First-principles data

compound, space group, system, functional, cell volume per atom [Å³ per atom], experimental value
hcp Sc, -, -, GGA-PBEsol, 23.6, volume = 25.00 Å³/atom (diffraction)
Hg4Te3Se, P-43m, -, GGA-PBEsol, 33.2, -
fcc Pt, -, -0.8% uniaxial strain along [110], PET-OMat-S (machine-learned potential), 15.6, unstrained Pt (Fm-3m): volume = 15.08 Å³/atom (diffraction)
CuIr3, Pm-3m, -, PW91, 14.0, -
Mg2SSe, P3m1, -, PET-OMat-S (machine-learned potential), 25.0, -
zinc blende GaP, F-43m, -, GGA-PBEsol, 20.1, volume = 20.24 Å³/atom (diffraction)
antiperovskite Ni3CdN, -, +3% biaxial strain in the (001) plane, GGA-PBE, 12.0, unstrained Ni3CdN (Pm-3m): volume = 11.40 Å³/atom (diffraction)
InBPSb, R3m, +1.5% biaxial strain in the (0001) plane, optB88-vdW, 23.5, -